[DFT (r2SCAN)] tetragonal SrSnO3 (No. 140): theoretical band gap = 2.5 eV; vs experiment: SrSnO3 (Pnma): band gap = 4.1 eV
[optB88-vdW] Co3Au (Pm-3m), +3% uniaxial strain along [111]: density of states within about 0.2 eV of the Fermi level = 1.061 states/eV per atom, mean Fermi velocity = 3.329 10⁵ m/s, spin polarisation near the Fermi level = -73.83 %, largest spin moment on one atom = 1.652 μB
[DFT (PBE)] Sr3FeMoO7 (No. 107) (remark: doubtful): volume = 13 Å³/atom
[DFT (LDA)] GaBNP (No. 187), +1% biaxial strain in the (0001) plane: mean electron mass = 0.21 m_e
[DFT (PBE)] Mg2PBr (No. 160), -2% biaxial strain in the (11-20) plane: mean electron mass = 0.19 m_e
[DFT (PBE)] Mn2MgB2 (No. 65): volume = 10 Å³/atom
[DFT (PBEsol)] InBiPF, 2D slab: theoretical smallest direct gap = 0.809 eV
[DFT (PBEsol)] enargite Cu3AsS4, +0.75% biaxial strain in the (001) plane: lattice constant a = 7.388 Å, lattice constant b = 6.410 Å, lattice constant c = 6.061 Å, density = 4.556 g/cm³, mean distance to the nearest neighbour = 2.255 Å, shortest distance from Cu to its first shell of neighbours = 2.251 Å; vs experiment: Cu3AsS4 (Pmn21): a = 7.399, b = 6.428, c = 6.145 Å (single crystal, 293 K, single-crystal XRD, on the paper's own axes); unstrained Cu3AsS4 (enargite, Pmn21): density = 4.4 g/cm³ (specific gravity)